Computed values

formula  symmetry  functional  result  measured
HgS2  Pa-3  HSE06 hybrid DFT  calculated Eg^dir 0.78 eV  -
monoclinic Nb3O7F  Cm  HSE06 hybrid DFT  calculated Eg^dir 3.53 eV; calculated density 4.28 g cm⁻³; formation energy ΔEcp relative to the most competing phases 59 meV per atom  Nb3O7F (orthorhombic, Cmmm): density = 4.37 g/cm³ (calculated from X-ray cell)
tetragonal Ac2Hf2O5S2  I4/mmm  HSE06 hybrid DFT  calculated Eg^dir 3.54 eV; calculated fundamental gap including spin–orbit effects 3.38 eV  -
trigonal Tl2O  P-3m1  r2SCAN meta-GGA  calculated Eg^dir 1.05 eV  -
tetragonal Zn3P2  I-42d  r2SCAN meta-GGA  calculated Eg^dir 0.93 eV  Zn3P2 (P42/nmc): band gap = 1.5 eV
AgInSeS  I212121  HSE06 hybrid DFT  calculated Eg^dir 1.25 eV; calculated fundamental gap including spin–orbit effects 1.23 eV; calculated density 5.24 g cm⁻³; formation energy ΔEcp relative to the most competing phases 4 meV per atom  -
rhombohedral Mg3AlN3  R3m  r2SCAN meta-GGA  calculated Eg^dir 2.57 eV  -
rhombohedral ScAlO3  R3m  HSEsol  calculated Eg^dir 6.33 eV; calculated density 3.93 g cm⁻³; formation energy ΔEcp relative to the most competing phases 56 meV per atom  ScAlO3 (perovskite, Pnma): density = 4.28 g/cm³
tetragonal Cs4VSe4  I41/acd  HSE06 hybrid DFT  calculated Eg^dir 1.63 eV; calculated fundamental gap including spin–orbit effects 1.63 eV  -
monoclinic Hg2In2Se5  C2  r2SCAN+rVV10  calculated Eg^dir 0.70 eV  -
monoclinic Pt2Ga2O7  P2/m  HSE06 hybrid DFT  calculated Eg^dir 2.48 eV  -
Gd3Y13O24  P1  HSE06 hybrid DFT  calculated Eg^dir 5.54 eV; calculated fundamental gap including spin–orbit effects 5.50 eV  -
HfZrS6  Pm  HSE06 hybrid DFT  calculated Eg^dir 2.02 eV  -
tetragonal (SF3)(BF4)  I-4  HSE06+D3  calculated Eg^dir 7.72 eV; calculated density 1.86 g cm⁻³; formation energy ΔEcp relative to the most competing phases 18 meV per atom  -
MgTiSb2O8  Immm  r2SCAN meta-GGA  calculated Eg^dir 2.45 eV  -
orthorhombic PbBi2Te2Se2  Pnma  HSE06+D3  calculated Eg^dir 0.95 eV; calculated density 8.53 g cm⁻³; formation energy ΔEcp relative to the most competing phases 63 meV per atom  -
monoclinic BaLaThCu3Bi4  Cc  HSE06 hybrid DFT  calculated Eg^dir 0.69 eV  -
rhombohedral NaIO3  R3c  r2SCAN meta-GGA  calculated Eg^dir 3.18 eV  -
trigonal NaGa3SnP4  P3m1  HSE06 hybrid DFT  calculated Eg^dir 1.79 eV  -
cubic SrRu2H6  Fd-3m  HSE06 hybrid DFT  calculated Eg^dir 2.21 eV; calculated density 6.14 g cm⁻³  -
monoclinic InSb3S6  P21/m  HSE06 hybrid DFT  calculated Eg^dir 1.10 eV; calculated fundamental gap including spin–orbit effects 1.01 eV  -
Rb2Ba3Ta2W2O15  P-3m1  HSE06 hybrid DFT  calculated Eg^dir 4.70 eV  -
monoclinic Ba3LaAlGeO8  P21/m  HSE06 hybrid DFT  calculated Eg^dir 5.56 eV; calculated fundamental gap including spin–orbit effects 5.56 eV  -
tetragonal CdZn3Se4  I-42m  HSE06 hybrid DFT  calculated Eg^dir 2.16 eV; calculated fundamental gap including spin–orbit effects 2.02 eV  CdZn3Se4 (alloy, F-43m): band gap = 2.46 eV (film, 15 K, photoluminescence)
tetragonal Gd2Y2O4TeF2  I4/mmm  HSE06 hybrid DFT  calculated Eg^dir 3.09 eV; calculated density 6.66 g cm⁻³; formation energy ΔEcp relative to the most competing phases 33 meV per atom  -
Cd4ZnTe5  R3m  HSE06+D3  calculated Eg^dir 1.68 eV; calculated density 5.94 g cm⁻³; formation energy ΔEcp relative to the most competing phases 13 meV per atom  Cd0.8Zn0.2Te (alloy, F-43m): optical gap = 1.57 eV (300 K, transmission cut-on energy, optical transmission)
Cu2NiO2  C2/c  r2SCAN+U  calculated Eg^dir 0.97 eV  -
tetragonal Bi2MgO4  P42/mbc  HSE06 hybrid DFT  calculated Eg^dir 3.38 eV  -
triclinic CsSbO(OH)4  P-1  HSE06 hybrid DFT  calculated Eg^dir 5.45 eV  -
KCuSiTe3  P213  HSE06 hybrid DFT  calculated Eg^dir 2.01 eV  -
orthorhombic K2TeSe  Pnma  HSE06+D3  calculated Eg^dir 2.37 eV; calculated fundamental gap including spin–orbit effects 2.20 eV; calculated density 3.72 g cm⁻³; formation energy ΔEcp relative to the most competing phases 8 meV per atom  -
monoclinic Bi2FeGaO6  Pc  r2SCAN+U  calculated Eg^dir 2.67 eV; calculated fundamental gap including spin–orbit effects 2.57 eV  -